Computed values

crystal & symmetry & functional & result & measured \\
\hline
O3-CoLiO2 & - & RPBE & volume per atom 8.5 Å³ per atom & volume 8.06 Å³/atom (diffraction) \\
CCsNS & Pnma & SCAN & bulk modulus K 14 GPa & bulk modulus 13.2 GPa (adiabatic) \\
Sr2YbNbO6 & P21/c & r²SCANh & calculated bandgap energy 3.57 eV & - \\
tetragonal C2La & I4/mmm & vdW-DF-cx & E_form -0.22 eV/atom & formation enthalpy -17 kcal/mol, or -0.246 eV/atom (298 K) \\